| compound | symmetry | case | lab value | theory | remark | highest phonon wavenumber at q = 0 (without LO–TO splitting) [1/cm] |
|---|---|---|---|---|---|---|
| rhombohedral La4Ti3O12 | R-3 | +2.25% biaxial strain in the (0001) plane | - | DFT (r2SCAN) | without LO-TO splitting | 720 |
| NiAs-type NbS | P63/mmc | -3% biaxial strain in the (10-10) plane | - | DFT (r2SCAN) | without LO-TO splitting | 403 |
| tetragonal tantalum monoarsenide | I41md | - | highest zone-centre phonon 261 cm⁻¹ (at room temperature, by polarised Raman scattering, on a single crystal) | DFT-PBEsol | without LO-TO splitting | 258 |
| trigonal SnGe | P-3m1 | at 1 GPa | - | DFT-PBEsol | without LO-TO splitting | 234 |
| tetragonal In4As2PSb | I-4 | +1% biaxial strain in the (001) plane | - | DFT-PBEsol | without LO-TO splitting | 289 |
| SnCdS2 | P-3m1 | on the lattice of SnHgS2 | - | DFT-PBEsol | without LO-TO splitting | 326 |
| Ni4Zn3Al | I4/mmm | - | - | SevenNet-l3i5 (machine-learned potential) | without LO-TO splitting | 301 |
| Cu3GeN | Pm-3m | - | - | DFT-PBEsol | without LO-TO splitting | 483 |
| monoclinic BaBi2O4 | C2/m | +2.4% biaxial strain in the (100) plane | - | PET-OMAD-S+D3(BJ) (machine-learned potential) | without LO-TO splitting | 635 |
| tetragonal TiWZn4 | P4/mmm | - | - | MACE-MPA-0 (machine-learned potential) | doubtful: it relaxed to a cell whose proportions differ from the given one's by over 8%; without LO-TO splitting | 201 |
| cubic CaYCuAg | F-43m | - | - | MACE-MPA-0 (machine-learned potential) | without LO-TO splitting | 174 |
| CdCN2 | R-3m | +2.4% shear strain between [11-20] and [1-100] | - | DFT-PBEsol | without LO-TO splitting | 2044 |